| compound | symmetry | system | method | remark | result | experiment |
|---|---|---|---|---|---|---|
| rhombohedral BaTiO3 | - | Na atom occupying a Ba lattice site (Na_Ba), 1/9 substitution | r2SCAN meta-GGA | - | length of lattice vector a 5.658 angstrom; lattice constant c 6.962 angstrom; average distance from the dopant site to its 12 nearest neighbors 2.839 angstrom; relative change in volume per atom -1.217 % | - |
| Cd5SeTe4 | I-4m2 | neutral Cd self-interstitial (Cd_i), calculated in a cell of 30 atoms | HSE06 hybrid DFT | doubtful | calculated largest Eg near the Fermi energy 0.352 eV | undoped Cd5SeTe4 (alloy, F-43m): band gap = 1.43 eV (photoluminescence) |
| In2Ga2S3Te | Pm | Hg substituting for In (6-fold site), 1 in 8 | HSE06 hybrid DFT | - | calculated largest Eg near the Fermi energy 0.828 eV; calculated HOMO-LUMO energy gap ΔEHL 0.000 eV | - |
| Ge3Si6C(11-20) slab | R3m | 5.6 Å thick layer | DFT (PBEsol) | doubtful: the cells may differ in a second way, such as a distortion that only some of them made, so their differences needn't come from the stated change | vacuum work function 4.85 eV | - |
| Sr3Al2Si2(010) slab | Immm | 7.1 Å thick layer | DFT (PBEsol) | - | γ_surf 0.92 J/m^2 | - |
| Ca3PtGa3Sn2 | P31m | neutral Sn-on-Ga antisite (Sn_Ga), calculated in a cell of 27 atoms | DFT (PBEsol) | - | density of electronic states g(E) within roughly 0.4 eV on either side of the Fermi level 0.300 states/eV per atom | - |
| ZrRhCuIn | - | (110)-oriented slab, t ≈ 9 Å, outermost Cu atoms replaced with Au | DFT (PBEsol) | - | ⟨dNN⟩ 2.687 angstrom; geometric thickness (center to center of the outermost atoms) 7.196 angstrom; distance from a substituted site to the nearest host atom in the film 2.806 angstrom | - |
| Au2CuZn4 | R-3m | neutral Zn monovacancy (V_Zn) (13-fold site), calculated in a cell of 28 atoms | r2SCAN+SOC | - | density of electronic states g(E) within roughly 0.4 eV on either side of the Fermi level 0.261 states/eV per atom | - |
| LaFe4Cu3O12 | Im-3 | - | r2SCAN meta-GGA | doubtful | density of electronic states g(E) within roughly 0.4 eV on either side of the Fermi level 0.223 states/eV per atom; spin polarization near the Fermi level 35.11 %; largest on-site spin moment 3.483 μ_B | ordered moment = 4 μB (for Fe, 50 K, neutron powder diffraction) |
| Ir2PdGa3(110) slab | P4/mmm | 10.3 Å thick layer | HSE06 hybrid DFT | - | calculated energy band gap 0.00 eV | - |
| Mn2Rh3Ge(010) slab | Cmmm | 6.4 Å thick layer | r2SCAN meta-GGA | - | vacuum work function 4.56 eV | - |
| WHfTe4 | Cm | - | r2SCAN+rVV10 | - | density of electronic states g(E) within roughly 0.4 eV on either side of the Fermi level 0.609 states/eV per atom; Hill shear modulus 22.28 GPa; E_Hill 56.26 GPa; Hill-averaged Poisson ratio 0.263 | - |
| Cd5Zn2Se3Te4 | P1 | neutral Zn-on-Te antisite (Zn_Te) (site 3 of 4), calculated in a cell of 28 atoms | DFT (PBEsol) | - | calculated largest Eg near the Fermi energy 0.243 eV; calculated HOMO-LUMO energy gap ΔEHL 0.243 eV | - |
| InAlP2 | Cm | Ge atom occupying a P lattice site (Ge_P) (site 1 of 6), 1/18 substitution | DFT (PBEsol) | doubtful | substitutional energy 1.60 eV | - |
| Ta2Cr2O11 | R-3m | sheet, 1 layer | r2SCAN+rVV10 | doubtful | mh* (harmonic average over directions) 1.470 m_0 | - |
| Pt4Pd5In4 | P-1 | Ga atom occupying an In lattice site (Ga_In), 1/8 substitution | OFR2 | - | density of electronic states g(E) within roughly 0.4 eV on either side of the Fermi level 0.433 states/eV per atom | - |
| TiVMo2N4 | P3m1 | - | DFT (PBEsol) | - | volume per atom 9.4 Å³/atom | - |
| TaNbMo2 | Cmm2 | - | rev-vdW-DF2 | - | density of electronic states g(E) within roughly 0.2 eV on either side of the Fermi level 0.679 states/eV per atom; mean Fermi velocity ⟨vF⟩ 5.948 10⁵ m/s | - |
| SrPt3P | Pm | neutral Sr-on-Pt antisite (Sr_Pt) (12-fold site), 30-atom supercell, referenced to the pure elements | HSE06 hybrid DFT | doubtful: it includes the strain energy of another functional's geometry | formation enthalpy 0.76 eV | - |
| Al | - | neutral O interstitial defect (O_i), 27-atom supercell, referenced to the pure elements | MACE-MPA-0 (machine-learned potential) | - | formation enthalpy -4.01 eV | - |
| NbCo2Ni(0001) slab | R-3m | 18.5 Å thick layer | r2SCAN meta-GGA | - | calculated energy band gap 0.00 eV | - |
| ZrRuSb | F-43m | Si substituting for Sb, 1 in 8 | HSE06 hybrid DFT | - | density of electronic states g(E) within roughly 0.4 eV on either side of the Fermi level 0.957 states/eV per atom | - |
| MgAc2O4 | I4/mmm | neutral O monovacancy (V_O) (next to 2 Mg), calculated in a cell of 35 atoms | HSE06 hybrid DFT | - | calculated largest Eg near the Fermi energy 2.991 eV; calculated HOMO-LUMO energy gap ΔEHL 1.021 eV | - |
| Rb2VCl4Br2 | I4/mmm | (100) surface, 10.6 Å film | DFT (PBEsol) | - | vacuum work function 5.62 eV | - |